Simulation summary

BGa₂InP₄ (space group P3m1) by PBE (remark: doubtful) => DOS within ~0.2 eV of EF 0.032 states/eV per atom
face-centered cubic Au by CHGNet 0.3.0 (machine-learned potential) => polycrystalline P-wave velocity 2.555 km/s, polycrystalline transverse sound velocity 0.654 km/s, θD from the mean sound velocity 84.64 K [experiment: longitudinal speed of sound 3.24 km/s (polycrystal, 295 K), transverse speed of sound 1200 m/s (293 K, hard drawn), Debye temperature 170 K (fcc, 298 K)]
AsBeNa (space group F4̄3m) by HSE06@PBE => computed band gap 2.29 eV
Pb2HfZrO6 (space group P4/mmm) by AM05 (remark: doubtful) => hole effective mass (harmonic mean over directions) 1.575 m_0
CrO₅W (space group P4/n) by PBE+U => a 6.985 Å, unit cell dimension c 3.729 Å
Ge2Y2Te5 (space group P-3m1) by MACE-MPA-0 (machine-learned potential) (remark: doubtful: it includes the strain energy of another functional's geometry) => formation energy -0.79 eV atom⁻¹
AsBrW, 2D sheet, ε_biax = +1% in plane by r2SCAN => strain-induced change in total energy 2.206 meV atom⁻¹, avg. in-plane σ2D (tension > 0) 1.200 N/m
FeMg₂Nb₂O₈ (space group C2/c) by PBE+U => a 19.31 Å, b-axis lattice constant 6.045 Å, unit cell dimension c 5.201 Å, conventional unit cell angle β 91.10 °